Computed values

rev-vdW-DF2 gives B2NP (P-6m2) a C33 of 34.58 GPa and a C44 of 10.61 GPa.
Experimentally, GaS (P63/mmc) has a C33 of 36 GPa (295 K, ultrasound) and a C44 of 8 GPa. PBE+D3(BJ) gives beta-GaS (P63/mmc) a C33 of 39.72 GPa, a C44 of 9.95 GPa and a polycrystalline Poisson's ratio ν (Hill average) of 0.247.
r2SCAN+rVV10 predicts that ZrSe2 (P-3m1) has a C33 of 37.73 GPa, a C44 of 11.24 GPa and a polycrystalline Poisson's ratio ν (Hill average) of 0.217.
PBEsol gives LaAgO2 (R-3m) a C33 of 196.3 GPa, a C44 of 9.14 GPa and a polycrystalline Poisson's ratio ν (Hill average) of 0.388.
PBE predicts that MgHgSeTe (P3m1) has a C33 of 59.99 GPa, a C44 of 10.86 GPa, a polycrystalline Poisson's ratio ν (Hill average) of 0.341, a v_L (polycrystal) of 3.140 km s⁻¹, an aggregate shear-wave velocity V_S of 1.544 km s⁻¹ and a θ_D from the mean sound velocity of 162.8 K.
As measured, SiC (3C, F-43m) has a Debye temperature of 1200 K (300 K). As measured, SiC (6H, P63mc) has a Poisson's ratio of 0.17. As measured, SiC (phase not stated) has a longitudinal speed of sound of 11800 m/s, or 11.8 km/s (ceramic, 1.8% porosity) and a transverse speed of sound of 7.3 km/s. PBE predicts that silicon carbide (R-3m) has a C33 of 486.2 GPa, a C44 of 119.5 GPa, a polycrystalline Poisson's ratio ν (Hill average) of 0.170, a v_L (polycrystal) of 11.63 km s⁻¹, an aggregate shear-wave velocity V_S of 7.333 km s⁻¹ and a θ_D from the mean sound velocity of 1077 K.
Experimentally, WO3 (phase not stated) has a Debye temperature of 380 K (1 to 55 K, calorimetric, heat capacity). r²SCAN predicts that hexagonal tungsten(VI) oxide (P6/mmm) has a C33 of 609.5 GPa, a C44 of 63.63 GPa, a polycrystalline Poisson's ratio ν (Hill average) of 0.241, a v_L (polycrystal) of 7.458 km s⁻¹, an aggregate shear-wave velocity V_S of 4.357 km s⁻¹ and a θ_D from the mean sound velocity of 582.4 K.
PBE gives InSc3N4 (P4/mmm) (keeping the YSc3N4 lattice) a C33 of 276.5 GPa, a C44 of 134.7 GPa, a polycrystalline Poisson's ratio ν (Hill average) of 0.209, a v_L (polycrystal) of 7.758 km s⁻¹, an aggregate shear-wave velocity V_S of 4.707 km s⁻¹ and a θ_D from the mean sound velocity of 668.8 K.
In the lab, unstrained NiS (NiAs type, P63/mmc) shows an ordered moment of 1.7 μB (for Ni, low-temperature phase, approximate). PBEsol gives nickel monosulfide (P4_2/mmc) (keeping the PtS lattice) a C33 of 141.3 GPa, a C44 of 27.59 GPa, a maximum spin magnetic moment on a single atom of 0.000 μ_B, a polycrystalline Poisson's ratio ν (Hill average) of 0.222, a v_L (polycrystal) of 4.580 km s⁻¹ and an aggregate shear-wave velocity V_S of 2.738 km s⁻¹.
PBEsol predicts that PbSnPCl (R3m) has a C33 of 55.13 GPa and a C44 of 29.51 GPa.
r²SCAN gives CaCdGeP2 (P6_3mc) a C33 of 91.17 GPa, a C44 of 24.79 GPa, a polycrystalline Poisson's ratio ν (Hill average) of 0.275, a v_L (polycrystal) of 4.824 km s⁻¹, an aggregate shear-wave velocity V_S of 2.689 km s⁻¹ and a θ_D from the mean sound velocity of 312.0 K.
PBE+D3(BJ) gives ScSbSe2Te (R3m) a C33 of 60.71 GPa and a C44 of 28.43 GPa.
PBEsol predicts that Li2GeWO6 (P4/m) has a C33 of 473.7 GPa and a C44 of 93.70 GPa.
When AlN (P63mc) at ambient pressure is measured, the C33 is 390 GPa. When AlN (wurtzite, P63mc) at ambient pressure is measured, the C44 is 120 GPa (300 K). PBEsol gives wurtzite AlN (P63mc) (at 10 GPa) a C33 of 379.2 GPa and a C44 of 111.7 GPa.
rev-vdW-DF2 gives Zr2SSe3 (P3m1) a C33 of 41.05 GPa and a C44 of 12.06 GPa.
PBEsol gives wurtzite MgS (P63mc) a C33 of 69.80 GPa, a C44 of 17.80 GPa, a polycrystalline Poisson's ratio ν (Hill average) of 0.362, a v_L (polycrystal) of 6.204 km s⁻¹, an aggregate shear-wave velocity V_S of 2.885 km s⁻¹ and a θ_D from the mean sound velocity of 339.6 K.
rev-vdW-DF2 gives PbTiBr6 (P312) a C33 of 21.22 GPa, a C44 of 3.14 GPa and a polycrystalline Poisson's ratio ν (Hill average) of 0.328.
When Ag (Fm-3m) is measured, the Poisson's ratio is 0.367 (293 K, isotropic aggregate), the longitudinal speed of sound is 3.7 km/s (isotropic material) and the transverse speed of sound is 1640 m/s. When Ag (fcc, Fm-3m) is measured, the Debye temperature is 212 K (at T near the Debye temperature, x-ray diffraction). PBE gives hcp Ag (P63/mmc) a C33 of 145.8 GPa, a C44 of 21.82 GPa, a polycrystalline Poisson's ratio ν (Hill average) of 0.360, a v_L (polycrystal) of 3.580 km s⁻¹, an aggregate shear-wave velocity V_S of 1.675 km s⁻¹ and a θ_D from the mean sound velocity of 214.9 K.
PBEsol gives MgBr2 (P63/mmc) a C33 of 111.0 GPa and a C44 of 13.12 GPa.
As measured, GaN (P63mc) has a C33 of 398 GPa (wurtzite, single crystal, bulk), a C44 of 101 GPa (wurtzite), a Poisson's ratio of 0.23 (wurtzite), a Knoop hardness of 10.8 GPa (wurtzite, 300 K), a longitudinal speed of sound of 7.8 km/s (from the single-crystal elastic constants) and a transverse speed of sound of 4.44 km/s (from the single-crystal elastic constants). r²SCAN predicts that wurtzite GaN (P63mc) has a C33 of 400.8 GPa, a C44 of 98.01 GPa, a polycrystalline Poisson's ratio ν (Hill average) of 0.257, a Vickers hardness (empirical model) of 17.26 GPa, a v_L (polycrystal) of 7.560 km s⁻¹ and an aggregate shear-wave velocity V_S of 4.324 km s⁻¹.
PBE gives SnSi3 (P-4m2) a C33 of 117.7 GPa, a C44 of 57.46 GPa, a polycrystalline Poisson's ratio ν (Hill average) of 0.213, a Vickers hardness (empirical model) of 7.291 GPa, a v_L (polycrystal) of 6.141 km s⁻¹ and an aggregate shear-wave velocity V_S of 3.709 km s⁻¹.
PBE gives GeSi3 (P-4m2) a C33 of 141.5 GPa, a C44 of 71.86 GPa, a polycrystalline Poisson's ratio ν (Hill average) of 0.201, a Vickers hardness (empirical model) of 9.089 GPa, a v_L (polycrystal) of 7.238 km s⁻¹ and an aggregate shear-wave velocity V_S of 4.426 km s⁻¹.
PBEsol gives Cu2GaAlO4 (P-3m1) a C33 of 545.5 GPa, a C44 of 34.24 GPa, a polycrystalline Poisson's ratio ν (Hill average) of 0.320, a v_L (polycrystal) of 6.859 km s⁻¹, an aggregate shear-wave velocity V_S of 3.528 km s⁻¹ and a θ_D from the mean sound velocity of 539.0 K.
r²SCAN gives LiMgBi (P4/nmm) a C33 of 65.09 GPa and a C44 of 29.82 GPa.